Computed values

1. IrNiSi4 (P4/mmm): PBE computed E_gap 0.00 eV
2. Ag7Cu5Sn3Sb (Pmm2), [001]–[010] shear strain: +3.38%: LDA computed E_gap 0.00 eV
3. As3Sb (Pm): RPBE+D3 computed E_gap 0.00 eV
4. ordered PbS0.5Se0.5, sheet, biaxial in-plane strain ε = +0.75%: PBE0@PBE computed E_gap 2.36 eV
5. BN (P-6m2), pressurized to 0.5 GPa: HSE06@PBE computed E_gap 5.62 eV; vs expt.: BN (P-6m2) at ambient pressure: optical gap 6.04 eV (deep-UV cryogenic micro-photoluminescence of the exciton)
6. ordered InSb0.6As0.4 (I-4m2): r²SCAN+SOC computed E_gap 0.00 eV; vs expt.: InSb0.6As0.4 (alloy, F-43m): optical gap 0.1 eV (298 K, approximate composition of gap minimum; may be raised by Moss-Burstein shift, optical absorption)
7. SiGe (P63/mmc), +2.4% uniaxial strain along [11-20], other dimensions held: PBE0@PBE computed E_gap 1.45 eV; vs expt.: Si0.5Ge0.5 (alloy, amorphous): optical gap 1.45 eV (film, hydrogenated a-Si,Ge:H, about 50 at.% Ge, glow discharge, Tauc plot)
8. Ir2N (Fm-3m): r²SCAN computed E_gap 0.00 eV
9. ordered NbMoS0.5Se3.5 (P3m1): optB88-vdW computed E_gap 0.00 eV
10. Co2PCl (R3m), pressurized to 1 GPa: LDA (remark: doubtful: it relaxed to a cell whose proportions differ from the given one's by over 8%) computed E_gap 0.00 eV
11. ordered MoS1.5Se0.5 (P3m1): PBE0 computed E_gap 1.91 eV; vs expt.: MoS1.5Se0.5 (alloy, P63/mmc): optical gap 1.79 eV (1 layer, photoluminescence)
12. MnFe2Co (P2/m), (001) biaxial strain, ε = +2%: LDA computed E_gap 0.00 eV
13. ordered Hf0.4Zr0.6O2 (C2/m): HSE06@PBE computed E_gap 5.50 eV
14. ordered W0.5Mo0.5S2 (P-6m2): GW (G0W0 from PBE) computed E_gap 1.26 eV; vs expt.: W0.5Mo0.5S2 (alloy, P63/mmc): band gap 1.4 eV (photoluminescence at ambient conditions)
15. SnAs2Te4 (I-4m2): PBEsol computed E_gap 0.00 eV
16. Ga5PSb4 (P4/mmm): PBE computed E_gap 0.00 eV